At the r2SCAN level, MgO$_{7}$Zn$_{6}$ (#160) shows an a-axis lattice constant of 3.222 angstrom and a lattice constant c of 55.13 angstrom.
According to PBEsol, Cu$_{3}$Se$_{2}$Tl (#12) has a ΔE$_{f}$ of -0.17 eV per atom.
According to PBEsol, the (100) surface of BaPd2P4 (I4/mmm) (3.4 Å film) has a WF of 4.72 eV.
At the r2SCAN level, a neutral B self-interstitial in AlAs$_{2}$B$_{7}$P$_{6}$ (#156) (48-atom cell) shows a D(E) averaged from about 0.4 eV below to about 0.4 eV above E$_{F}$ of 0.101 states/eV per atom.
At the r2SCAN level, a Cl-for-S substitution in Cs$_{2}$PdS$_{2}$ (#71) (1 in 14) (remark: doubtful: the cell's symmetry or starting geometry may have kept it from a lower structure) shows a maximum site-projected spin moment of 0.282 Bohr magnetons.
At the BEEF-vdW level, a Ca-for-Ba substitution in BaZn$_{5}$ (#63) (1 in 4) shows a D(E) averaged from about 0.4 eV below to about 0.4 eV above E$_{F}$ of 0.412 states/eV per atom.
At the HISS level, the (11-20) surface of NaTbS2 (R-3m) (4.0 Å film) shows a calculated band gap E$_{g}$ of 4.29 eV.
According to PBEsol, BaClSbSr (#160) has a direction-averaged hole mass m$_{h}$ (harmonic mean) of 0.509 mₑ, a Voigt–Reuss–Hill shear modulus of 11.34 GPa, an E$_{VRH}$ of 29.31 GPa, an elastic constant C$_{11}$ of 44.76 GPa, an elastic constant C$_{12}$ of 21.50 GPa and an elastic constant C$_{13}$ of 17.45 GPa.
At the PBEsol level, a neutral Ge-on-Si antisite defect in ordered Si$_{0.5}$Ge$_{0.5}$ (#156) (36-atom cell) shows a calculated maximum gap around the Fermi energy of 0.250 eV and a calculated electronic gap between occupied and empty levels of 0.250 eV. In experiments on Si0.5Ge0.5 (alloy, amorphous), the optical gap is 1.45 eV (film, hydrogenated a-Si,Ge:H, about 50 at.% Ge, glow discharge, Tauc plot).
At the r²SCAN0 level, a neutral S vacancy (next to 3 Mg and 1 Zn) in Mg2CdZn3S6 (Cm) (48-atom cell) shows a calculated maximum gap around the Fermi energy of 3.794 eV and a calculated electronic gap between occupied and empty levels of 3.794 eV.
At the HSE06 level, rock-salt PbSe (#225) shows a calculated maximum gap around the Fermi energy of 0.710 eV and a calculated electronic gap between occupied and empty levels of 0.710 eV. Experimentally, it has a band gap of 0.28 eV (300 K, direct).
According to HSE12s, the (11-20) surface of Au3Ag2In (P-6m2) (4.4 Å film) (remark: doubtful) has a WF of 4.74 eV.
At the r2SCAN level, a neutral vanadium vacancy in ordered Hf$_{0.5}$Ti$_{0.5}$V$_{4}$Si$_{3}$ (#5) (32-atom cell, from the pure elements) shows an E$_{form}$ of 2.83 eV.
According to r2SCAN, a Pt-for-Rh substitution (next to 6 Rh and 6 Ru) in NiRh$_{2}$Ru$_{7}$ (#156) (25% Pt) has a D(E) averaged from about 0.4 eV below to about 0.4 eV above E$_{F}$ of 1.010 states/eV per atom.
At the DSH level, Al$_{2}$Se$_{6}$Zn$_{3}$ (#146) shows a calculated maximum gap around the Fermi energy of 3.459 eV and a calculated electronic gap between occupied and empty levels of 3.459 eV.
At the TASK level, LaBiO2I2 (P4mm) shows a spectral reflectance at 589 nm of 15.45 %, a refractive index at 589 nm of 2.295, an extinction coefficient k at 589 nm of 0.000, a refractive index at 193 nm of 2.165 and an extinction coefficient k at 193 nm of 1.780.
According to HSE06, the (001) surface of SbP5 (P21/m) (10.8 Å film) has a calculated band gap E$_{g}$ of 0.66 eV.
According to HSE12s, Cu$_{2}$RhSc (#123) has a D(E) averaged from about 0.4 eV below to about 0.4 eV above E$_{F}$ of 0.175 states/eV per atom.
According to PBEsol, a (11-20) slab of BiCl$_{6}$CsMn (#149) (3.4 Å film) has a magnetic moment per atom of 0.56 μB per atom.
At the r2SCAN level, the (010) surface of MgZnSe2 (Pmc21) (7.1 Å film) shows a CBM depth below vacuum of 3.25 eV.
At the HSE12s level, AgAlY (#187) shows a D(E) averaged from about 0.2 eV below to about 0.2 eV above E$_{F}$ of 0.370 states/eV per atom.
At the HSE06 level, a (311) slab of L12 Au$_{3}$Cu (6.0 Å film) (remark: doubtful) shows a D(E) averaged from about 0.2 eV below to about 0.2 eV above E$_{F}$ of 0.286 states/eV per atom.
According to WC, CaF2 (Fm-3m) has a calculated minimum direct band gap of 7.429 eV. Measurements on CaF2 (Fm-3m) find a smallest direct gap of 12.1 eV (far-UV reflectance).
According to r2SCAN, O$_{6}$SnSrTe (#149) has a m$_{e}$* of 0.43 mₑ.